{"compound": "Tb4SiBr6", "space_group": "Pbam, No. 55", "method": "r²SCAN+rVV10", "volume [Å³ per atom]": 33.3, "lab value": "volume 33.25 Å³/atom (293 K, diffraction)"}
{"compound": "CaPd4P3", "space_group": "P4/mmm, No. 123", "method": "DFT-r2SCAN", "remark": "metallic, and in good metals electrons carry most of the heat", "bulk over shear modulus": 2.94, "longitudinal sound speed [km/s]": 5.25, "transverse sound speed [km/s]": 2.54, "mean sound speed [km/s]": 2.86, "Debye temperature [K]": 336, "minimum lattice thermal conductivity [W/(m K)]": 0.90}